Computed values

Sr2BiScO6 [P21/c] | r²SCAN | theoretical band-gap energy: 2.62 eV
trigonal Bi1 Hf2 K1 Pt2 Sb2 [P3m1, No. 156] | HSE06 | theoretical band-gap energy: 0.38 eV
rhombohedral Mo3 O12 Rb2 Te1 [R3, No. 146] | G0W0 with spin-orbit coupling | theoretical band-gap energy: 3.69 eV
trigonal Al2 Ge1 O13 Si1 Sn1 Ti2 [P3, No. 143] | r²SCAN | theoretical band-gap energy: 3.43 eV
Cs2GaP [Fmmm] | HSE06 | theoretical band-gap energy: 0.00 eV
Be10Si3O16 [P-4] | HSE06 | theoretical band-gap energy: 8.35 eV
trigonal Cu3 K1 S2 [P$\bar{3}$m1, No. 164] | DD-r²SCANH with spin-orbit coupling | theoretical band-gap energy: 2.53 eV [expt.: Cu3 K1 S2 (C2/m): band gap = 1.46 eV (powder, UV-vis absorption)]
rhombohedral Ag1 Bi1 O2 [R$\bar{3}$m, No. 166] | HSE06 | theoretical band-gap energy: 1.86 eV
monoclinic titanium(IV) pyrophosphate [Pc, No. 7], start: r²SCAN | GW (G0W0 from r²SCAN) | theoretical band-gap energy: 6.48 eV
CuBe2BS4 [I-42m] | HSE06 | theoretical band-gap energy: 3.43 eV
tetragonal Fe1 Ni1 Sb2 Zr2 [I$\bar{4}$2d, No. 122] | r²SCAN | theoretical band-gap energy: 0.71 eV
trigonal As1 Cu1 O4 Zn1 [P3$_{1}$, No. 144] | r²SCAN+U | theoretical band-gap energy: 1.86 eV
cubic Ba3 Ir2 O12 Sc2 [Pn$\bar{3}$m, No. 224] | HSE06 | theoretical band-gap energy: 1.22 eV
tetragonal Ba1 Bi2 Zn1 [I4/mmm, No. 139] | r²SCAN | theoretical band-gap energy: 0.00 eV [expt.: band gap = 0 eV (a metal, no gap)]
tetragonal Hf1 Os3 Re1 Ti1 Zr2 [P4mm, No. 99] | PBEsol | theoretical band-gap energy: 0.00 eV
trigonal N6 Ti1 Zr5 [P$\bar{3}$m1, No. 164] | r²SCAN | theoretical band-gap energy: 0.00 eV